Experiment gives RbIO3 (R3m) an optical gap of 4.0 eV (at an unstated temperature).
Task: estimate the evGW0@r²SCAN result for rubidium iodate (space group Pmn2₁, No. 31).
Answer: calculated smallest direct gap 4.123 eV and median optical excitation energy 8.927 eV

Q: What does DFT-HSE06 give for Cd4Hg3S6Se (space group R3m)?
A: The E_f is -0.6 eV per atom.